Calculated properties

Heusler Co2HfSn (space group Fm-3m) by r2SCAN meta-GGA → largest atomic moment 1.23 μB, magnetisation 0.39 T, size of the spin polarisation at Fermi level 100 %, lead of parallel spins over the best other order 126 meV per magnetic atom; vs experimental value: saturation moment per atom 0.3875 μB
NASICON-type lithium titanium phosphate by DD-r2SCANH → excess of the least direct gap over the band gap by DD-r2SCANH 0.00 eV
orthorhombic K2ZnSi2O6 (space group C2221) by r2SCAN+U, scaled to measurement → energy of Mn²⁺'s emission from r2SCAN+U 2.34 eV
Si with 3 Si atom(s) removed and 1 B atom(s) added (charge state −2, configuration 608013) by PBEsol → energy from the start -1.37 eV
orthorhombic Ba3AlP3 (space group Cmce) by r2SCAN+rVV10 → density 4.17 g/cm³, energy above competing phases -35 meV/atom, cohesive energy 4.26 eV/atom
AlB2-type magnesium diboride by r2SCAN meta-GGA → magnetic moment 0.00 μB per atom
PtS6Cl2 (space group P21/c) by vdW-DF3-opt2 → magnetic moment 0.00 μB per atom
tetragonal TlAlTe2 (space group I4/mcm) by r2SCAN+rVV10 → magnetic moment 0.00 μB per atom